* zinc blende gallium(III) antimonide [F-43m]: PET-OMat-S (machine-learned potential) atomic volume 30 Å³ per atom
* ordered MoS1.25Se0.75 [P3m1], neutral Se-on-S antisite defect (site 4 of 5), 36 atoms/cell: PBE+D3(BJ) mean outward NN displacement Δr around the defect 0.040 Å, displacement d_max of the most displaced host atom 0.046 Å
* ordered In0.5Al0.5Bi [R-3m]: PET-OMat-S (machine-learned potential) formation enthalpy 0.1 eV/atom
* PtPdNi2Si3Ge [Pm]: SCAN density of electronic states g(E) within roughly 0.4 eV on either side of the Fermi level 0.257 states/eV per atom
* Ta3CN2 [Amm2]: RPBE (remark: doubtful: it includes the strain energy of another functional's geometry) formation enthalpy -0.9 eV/atom
* PtNiSi2 [Pmc21]: r²SCAN formation enthalpy -0.6 eV/atom
* ordered Mg2Si0.75Ge0.25 [Pm-3m]: WC speed of sound (shear waves, polycrystal) 4.608 km/s, Debye characteristic temperature from elastic data 543.4 K
* carborundum (SiC) [P63/mmc]: GGA-PBEsol atomic volume 8 Å³ per atom [experiment: SiC (R3m): volume 10.36 Å³/atom (diffraction)]